First-principles data

| Compound | Symmetry | Case | lab value | Method | Remark | Result |
|---|---|---|---|---|---|---|
| MoSnS3Se | C2/m | - | - | DFT-HSE06 | - | enthalpy of formation -0.38 eV atom⁻¹ |
| RbNaIn2Si2 | P4mm | - | - | PET-MAD-S 1.6 (machine-learned potential) | - | cell volume per atom 28.6 Å3/atom |
| CdS | I4/m | - | CdS (F-43m): highest zone-centre phonon = 246 cm⁻¹ (film, 4.1 nm, 100 K, in situ resonant Raman) | DFT-HSE06 | without LO-TO splitting | maximum zone-center phonon frequency (no LO-TO splitting) 337 cm⁻¹ |
| LaTaO4 | I41/a | (001) plane strained biaxially by +3.6%, remaining dimensions unchanged | - | SCAN+rVV10 | - | E_strain 31.42 meV atom⁻¹; ⟨σ_∥⟩ (tension positive) 9.405 GPa |
| ordered BaS0.2Se0.8 | Immm | - | - | DFT (LDA) | - | orientationally averaged effective hole mass (harmonic average) 0.427 m_e |
| TiWMoIr | F-43m | - | - | TPSS | - | cell volume per atom 15.2 Å3/atom |
| Sc2ZnHfO6 | R3 | - | - | DFT-PBEsol | - | cell volume per atom 11.5 Å3/atom |
| MgTi2Ir | Fm-3m | - | - | RPA@r²SCAN | - | enthalpy of formation -0.37 eV atom⁻¹ |
| Au6MgAl | Fm-3m | - | - | WC | - | DOS within ~0.2 eV of E_F 0.307 states/eV per atom |
| RhCu2Al3 | Cmmm | - | - | DFT-PBEsol | - | bulk modulus B 158 GPa |
| RbSnAlF6 | P1 | - | - | DFT-HSE06 | - | theoretical energy band gap 5.82 eV |
| Sc2GeN | P63/mmc | - | - | DFT-r2SCAN | - | DOS within ~0.2 eV of E_F 0.277 states/eV per atom |